When neutral Mg on the Sr site (site 3 of 5) in CaMgSr14 (space group P4/mmm, #123) (32-atom host supercell) is calculated with r2SCAN, the mean outward NN displacement Δr around the defect is -0.112 Å and the largest displacement magnitude among host-lattice atoms is 0.214 Å.
When AgLaSSrTe2 (space group Cmcm, #63) is calculated with HSE06, the calculated E_gap is 1.60 eV.
We ran PBEsol+D3 on lutetium oxyselenide(11-20) (space group P-3m1, #164) (5.6 Å thick layer) and found that its E_vac − E_VBM is 4.05 eV.
When manganese disulfide (space group P63mc, #186) is calculated with r²SCAN+rVV10, the V/N is 18.3 Å^3/atom. Measurements on MnS2 (Pa-3) find a volume of 18.76 Å³/atom (diffraction).
When Cu2P2U(11-20) (space group P-3m1, #164) (7.7 Å thick layer) is calculated with r2SCAN (remark: doubtful: it includes the strain energy of another functional's geometry), the γ_surf is 1.45 J/m2.
We ran TM on AsBa6Br4Cl2Sb (space group I4/mmm, #139) and found that its orientationally averaged effective hole mass (harmonic average) is 0.335 m0 and its mixing energy relative to Ba3AsClBr2 and Ba3SbClBr2 in the P4/mmm structure is -2.741 meV per atom.
We ran r2SCAN on a neutral C interstitial in CS4Sc8 (space group R-3m, #166) (26-site supercell, all Δμ = 0 relative to the elemental phases) and found that its defect formation energy is -2.24 eV.
When a W-on-vanadium substitution in 1T-vanadium disulfide (1 of 9 replaced) is calculated with LDA (remark: doubtful: it includes the strain energy of another functional's geometry), the energy of substitution is 0.70 eV.